| Formula | Symmetry | Case | Theory | Remark | Result | expt. |
|---|---|---|---|---|---|---|
| Ba2RuSnO6 | P4/mmm | - | GGA-PBE | - | density of electronic states g(E) within roughly 0.2 eV on either side of the Fermi level 0.379 states/eV per atom; spin polarization near EF 10.56 %; largest local spin magnetic moment μ_spin 0.856 μB | - |
| NaLaHf2O6 | I-42m | (110) in-plane biaxial strain of +2% | r²SCAN | - | volume 13.5 Å3/atom | - |
| FeAg3 | Pm-3m | - | GGA-PBE | not the ground state | E_f 0.37 eV per atom | - |
| CoPtNi2 | Pmmm | - | LAK | - | density of electronic states g(E) within roughly 0.2 eV on either side of the Fermi level 0.755 states/eV per atom; mean Fermi velocity ⟨vF⟩ 3.587 10⁵ m/s; spin polarization near EF -65.07 %; largest local spin magnetic moment μ_spin 2.053 μB | - |
| MgHg2S2Se | P3m1 | - | SevenNet-0 (machine-learned potential) | - | G_VRH 10.11 GPa; Young's modulus E in the Hill approximation 28.16 GPa; elastic stiffness c11 62.94 GPa; elastic stiffness c12 35.96 GPa; elastic stiffness c13 31.63 GPa; elastic stiffness c33 69.17 GPa | - |
| wurtzite GaN | - | - | RPBE | - | compression modulus 151 GPa | bulk modulus = 188 GPa (hexagonal) |
| Zr5Al2C3 | R-3m | -2.4% strain along the [0001] axis, no transverse cell relaxation | PET-OMAD-S (machine-learned potential) | - | total energy per atom referenced to zero strain 6.011 meV/atom; σ (uniaxial, tension positive) -5.338 GPa | - |
| Ta2MoHg | Fm-3m | at 12 GPa | r²SCAN | - | volume 16.9 Å3/atom | - |
| Mn2PdSSe2 | P3m1 | - | GGA-PBEsol | - | total magnetic moment per atom 1.33 μB/atom | - |
| V2Sn2S7Se | P3m1 | under uniaxial strain of +2% in the [11-20] direction | PET-OMat-S+D3(BJ) (machine-learned potential) | - | total energy per atom referenced to zero strain 2.423 meV/atom; σ (uniaxial, tension positive) 1.852 GPa | - |
| NaSn2As2 | R-3m | (0001) in-plane biaxial strain of +1.5% | LAK | - | calculated bandgap energy 0.00 eV | unstrained NaSn2As2 (R-3m): band gap = 0 eV (metallic, no gap) |
| W2Se3S | Cm | +3% biaxial strain in the (100) plane | GFN1-xTB (tight binding) | doubtful | me* 0.62 m₀ | - |
| Si5C3 | P-43m | with the lattice vectors of Ge5C3 | PET-MAD-S 1.6 (machine-learned potential) | - | lowest Γ-point phonon frequency excluding acoustic modes (imaginary reported as negative) 266.7 cm^-1 | - |
| HfTlAlBi2 | P-4m2 | - | PET-OMAD-S (machine-learned potential) | - | elastic stiffness c11 51.68 GPa; elastic stiffness c12 18.02 GPa; elastic stiffness c13 26.11 GPa; elastic stiffness c33 57.75 GPa; elastic stiffness c44 -0.86 GPa | - |
| NaY2FeO6 | R-3 | under uniaxial strain of +1.5% in the [0001] direction | PBEsol+U | - | largest local spin magnetic moment μ_spin 3.069 μB | - |
| InBN2 | P3m1 | - | HSEsol | - | calculated bandgap energy 1.89 eV | - |